DFT results

Crystal & Space group & Theory & Volume [Å³ per atom] & measured \\
\hline
orthorhombic YCrB₄ (yttrium chromium boride) & Pbam & revTPSS & 9.6 & volume 9.87 Å³/atom (diffraction) \\
orthorhombic VFe₂B₄ (vanadium iron boride) & Immm & DFT-r2SCAN & 8.0 & - \\
orthorhombic Dy-Ni-Ga compound DyNi₂Ga & Pna2₁ & DFT-r2SCAN & 15.6 & - \\
tetragonal Li₂InAlTe₄ (lithium indium aluminum telluride) & I-4 & DFT-r2SCAN & 31.8 & - \\
orthorhombic LiPbI₃ (lithium lead iodide) & Cmc2₁ & HSE06+D3 & 37.5 & - \\
CaRh3Ge7 & R-3c & r2SCAN+rVV10 & 16.7 & - \\
tetragonal Ac-Mg-Pb compound AcMgPb & I4/mmm & DFT-r2SCAN & 32.2 & - \\
trigonal GaGeO₃ & P-31m & DFT-r2SCAN & 12.5 & - \\
InSiS3 & P1 & r2SCAN+rVV10 & 23.5 & - \\
cubic Rh-Sn compound RhSn & P2₁3 & DFT-PBEsol & 16.9 & volume 16.92 Å³/atom (diffraction) \\
ScSbSe3 & R3m & r2SCAN+rVV10 & 25.6 & - \\
rhombohedral KPt₂S₃ (potassium platinum sulfide) & R-3m & r2SCAN+rVV10 & 22.5 & volume 22.63 Å³/atom (diffraction) \\
cubic MgTi₄O₈ (magnesium titanium oxide) & F-43m & DFT-r2SCAN & 11.5 & - \\
Bi2Sb2S3 & R-3m & vdW-DF-cx & 26.7 & - \\
rhombohedral Cd₄ZnSe₅ (cadmium zinc selenide) & R3m & r2SCAN+rVV10 & 27.2 & - \\
orthorhombic Sc₃O₂N & Immm & DFT-r2SCAN & 11.1 & - \\
rhombohedral ZrCl (zirconium chloride) & R-3m & optB86b-vdW & 22.4 & volume 22.37 Å³/atom (diffraction) \\
cubic Li-Pd-In compound Li₂PdIn & F-43m & r2SCAN+rVV10 & 15.9 & - \\
monoclinic Pd₄P (palladium phosphide) & Pm & DFT-r2SCAN & 14.8 & - \\
tetragonal RbLiCdSe₂ (rubidium lithium cadmium selenide) & I-4m2 & DFT-r2SCAN & 27.1 & - \\
tetragonal BaSr₂Ti₂O₇ (barium strontium titanium oxide) & I4/mmm & DFT-HSE06 & 13.2 & - \\
rhombohedral Ba₂YBiO₆ (barium yttrium bismuth oxide) & R-3 & DFT-r2SCAN & 15.9 & Ba2YBiO6 (Fm-3m): volume 15.73 Å³/atom (diffraction) \\
orthorhombic Al₂Mo₃O₁₂ & - & DFT-HSE06 & 15.4 & - \\
cubic Mn-Pd compound MnPd₇ & Fm-3m & DFT-r2SCAN & 14.9 & - \\
tetragonal SrLa₂Te₄ (strontium lanthanum telluride) & I-42d & DFT-r2SCAN & 33.7 & - \\
orthorhombic Ba₃Ti₃O₈ (barium titanium oxide) & Cmcm & DFT-r2SCAN & 14.4 & - \\
tetragonal Ba₂CuS₂Br₂ & I4/mmm & rev-vdW-DF2 & 27.1 & - \\
double perovskite La₂MgIrO₆ & - & DFT-r2SCAN & 12.4 & - \\
Nd3S4 & I4/mmm & DFT-r2SCAN & 26.7 & Nd3S4 (I-43d): volume 22.13 Å³/atom (diffraction) \\
orthorhombic CaY₂Ge₄O₁₂ & Cmme & r2SCAN+rVV10 & 13.3 & - \\
monoclinic MgTi₂O₂(PO₄)₂ & P2₁/c & r2SCAN+U & 11.6 & - \\
triclinic K₄Ni₃O₆ (potassium nickel oxide) & P1 & r2SCAN+U & 16.2 & - \\